First-principles data

formula	space group	theory	E<sub>form</sub> [eV/atom]	expt.
In<sub>3</sub>AsTe<sub>2</sub>Br<sub>2</sub>	No. 156	r2SCAN+rVV10	-0.58	-
CsGeI<sub>2</sub>Br	No. 6	r2SCAN+rVV10	-1.03	-
HfPbS<sub>3</sub>	No. 62	r2SCAN+rVV10	-1.37	-
CsCl-type CdAu	-	DFT-r2SCAN	-0.21	formation enthalpy = -37.8 kJ/mol
Ga2GeTe	P-4m2	DFT-r2SCAN	-0.23	-
Al<sub>3</sub>CuMg<sub>3</sub>Si<sub>2</sub>	No. 174	DFT-r2SCAN	-0.05	-
Ta<sub>2</sub>BS<sub>2</sub>	No. 164	DFT-PBE	-0.95	-
InPo	Fm-3m	r2SCAN+rVV10	-0.24	-
LiSmMnO4	I4mm	DFT-r2SCAN	-2.64	-
Nb<sub>2</sub>TiGeC<sub>2</sub>	No. 194	DFT-r2SCAN	-0.72	-
Zn<sub>2</sub>BeNi<sub>2</sub>	No. 139	DFT-r2SCAN	-0.28	-
VLi<sub>2</sub>O<sub>2</sub>N	No. 36	r2SCAN+rVV10	-2.06	-
NaCdSb3	Cmc21	r2SCAN+rVV10	-0.15	-
Th<sub>2</sub>SbTe<sub>5</sub>	No. 38	DFT-PBEsol	-0.90	-
ReVO<sub>6</sub>	No. 5	DFT-HSE06	-1.80	-
Mg3CdTa2O9	P3	r2SCAN+rVV10	-2.89	-
Ni2In-type NiFeGe	-	DFT-r2SCAN	-0.13	-
Zn<sub>3</sub>RhSc<sub>2</sub>	No. 166	DFT-r2SCAN	-0.56	-
Rb<sub>2</sub>SrTe<sub>2</sub>O<sub>6</sub>	No. 147	DFT-r2SCAN	-1.81	-
Fe3PtN	Pm-3m	DFT-r2SCAN	-0.22	-
BaNi2Ge2	I4/mmm	r2SCAN+rVV10	-0.50	-
TaCu<sub>2</sub>LiO<sub>4</sub>	No. 15	DFT-PBEsol	-1.83	-
Ga2Br3Cl	Cm	r2SCAN+D4	-0.95	-
Nb<sub>8</sub>Ca<sub>3</sub>Sr<sub>4</sub>O<sub>24</sub>	No. 6	DFT-r2SCAN	-3.09	-
NbNiB	Cmcm	DFT-r2SCAN	-0.59	-
Zn<sub>2</sub>Au<sub>2</sub>Cs	No. 139	r2SCAN+rVV10	-0.14	-
Sn<sub>2</sub>Hg<sub>5</sub>F<sub>12</sub>	No. 2	r2SCAN+rVV10	-2.05	-
NbC (niobium monocarbide)	No. 194	DFT-r2SCAN	-0.53	NbC (Fm-3m): formation enthalpy = -138 kJ/mol (298 K)
InZn<sub>2</sub>N<sub>2</sub>F	No. 119	r2SCAN+rVV10	-0.71	-
KTaO3	Pm-3m	HSE06+D3	-2.81	formation enthalpy = -1408 kJ/mol (perovskite, powder, calorimetry)
Li3Al2Nb3O12	R3	DFT (LDA)	-2.98	-
CuNdOTe	No. 129	DFT-PBE	-1.77	-